DFT results

compound  symmetry  lab value  method  volume [Å3/atom]
Sc3C2Cl  P-3m1  -  r2SCAN+rVV10  14.9
HfTi3N4  P63/mmc  -  r²SCAN  10.0
LiZr2Ge2PS  P4/nmm  -  r²SCAN  17.0
Pb3Gd2Zr3O12  Im-3m  -  r²SCAN  14.7
Pt2BiSb  P-6m2  -  rev-vdW-DF2  22.3
Ba2LuInTe5  Cmc21  -  r2SCAN+rVV10  36.0
PdGaGeIr2SiTe3  P21/c  -  rev-vdW-DF2  20.4
alpha-magnesium orthogermanate  -  Mg2GeO4 (Fd-3m): volume = 10.01 Å³/atom (diffraction)  r2SCAN+rVV10  10.8